With HSE, we obtain for AuGaTe2 (space group P-4m2) a calculated VBM–CBM gap of 0.00 eV.
Experiment gives GeS (Pnma) a band gap of 1.6 eV. Calculations on GeS (space group Pm) with DD-r2SCANH with spin-orbit coupling yield a calculated VBM–CBM gap of 1.15 eV.
With r2SCAN+U+rVV10, we obtain for CuAl2O4 (space group I41/amd) a calculated VBM–CBM gap of 1.58 eV.
Calculations on K2Pt3Sb3 (space group P6_3/mcm) with HSE yield a calculated VBM–CBM gap of 0.00 eV.
With HSE, we obtain for CdZnSn2O6 (space group Pmc2_1) a calculated VBM–CBM gap of 2.73 eV.
Calculations on CuGaGeTe4 (space group I-4) with HSE yield a calculated VBM–CBM gap of 0.79 eV.
With HSE, we obtain for Ga2TiS4 (space group P3m1) a calculated VBM–CBM gap of 1.20 eV.
With HSE, we obtain for Zn2Be2Se3S (space group Pmn2_1) a calculated VBM–CBM gap of 3.67 eV.
With HSE, we obtain for YPaO4 (space group Fd-3m) a calculated VBM–CBM gap of 4.45 eV.
In experiments on Mg0.25Zn0.75O (alloy, wurtzite, P63mc), the band gap is 3.8 eV (film, 300 K, optical absorption). Calculations on MgZn3O4 (space group Pm-3m) with HSE yield a calculated VBM–CBM gap of 3.03 eV.
Calculations on MgCuP (space group Pnma) with HSE yield a calculated VBM–CBM gap of 0.49 eV.
With HSE, we obtain for Ca3Ta4O13 (space group R3m) a calculated VBM–CBM gap of 4.60 eV.
With G0W0 with spin-orbit coupling, we obtain for LiAlGeSiN4 (space group Pc) a calculated VBM–CBM gap of 5.93 eV.
Calculations on Sr3Cu2F12 (space group Ia-3d) with HSE yield a calculated VBM–CBM gap of 4.20 eV.
Calculations on Cu16Zn8ThGe7S32 (space group Cm) with B3LYP yield a calculated VBM–CBM gap of 1.72 eV.
With r²SCAN, we obtain for PdPtAl4 (space group P4/mmm) a calculated VBM–CBM gap of 0.00 eV.
With HSE, we obtain for La31InO32Se8S16 (space group Cmm2) a calculated VBM–CBM gap of 3.05 eV.
Calculations on NdAlO3 (space group Imma) with HSE (remark: 4f levels left out) yield a calculated VBM–CBM gap of 5.21 eV.
Calculations on RbAcTe2 (space group R-3m) with HSE yield a calculated VBM–CBM gap of 2.60 eV.
With r2SCANh, we obtain for Ag47RhS24 (space group Amm2) a calculated VBM–CBM gap of 1.17 eV.
Calculations on Be3MoN4 (space group Pmn2_1) with r2SCANh yield a calculated VBM–CBM gap of 3.55 eV.
With DD-RSH-CAM with spin-orbit coupling, we obtain for behierite (TaBO4) a calculated VBM–CBM gap of 6.30 eV.
Calculations on CoGa2Al (space group Cmmm) with r²SCAN yield a calculated VBM–CBM gap of 0.00 eV.
With HSE, we obtain for AgF3 (space group P6_122) a calculated VBM–CBM gap of 2.06 eV.
Calculations on MgCdZnF6 (space group P4_2nm) with r²SCAN yield a calculated VBM–CBM gap of 4.73 eV.
With HSE, we obtain for In3AsSe3 (space group Cm) a calculated VBM–CBM gap of 0.91 eV.
With HSE, we obtain for CaZrN2 (space group R-3m) a calculated VBM–CBM gap of 1.40 eV.
Calculations on SnGe12Si4 (space group Fd-3m) with HSE yield a calculated VBM–CBM gap of 1.32 eV.
With r2SCAN+rVV10, we obtain for Ta8InBi (space group I4mm) a calculated VBM–CBM gap of 0.00 eV.
Calculations on Pd2CuAs6 (space group Pca2_1) with r²SCAN yield a calculated VBM–CBM gap of 0.00 eV.
Calculations on Cs3Ga2AlTe6 (space group C2/c) with HSE yield a calculated VBM–CBM gap of 2.25 eV.
Calculations on VBO4 (space group I-4) with GW (G0W0 from r2SCAN) yield a calculated VBM–CBM gap of 5.30 eV.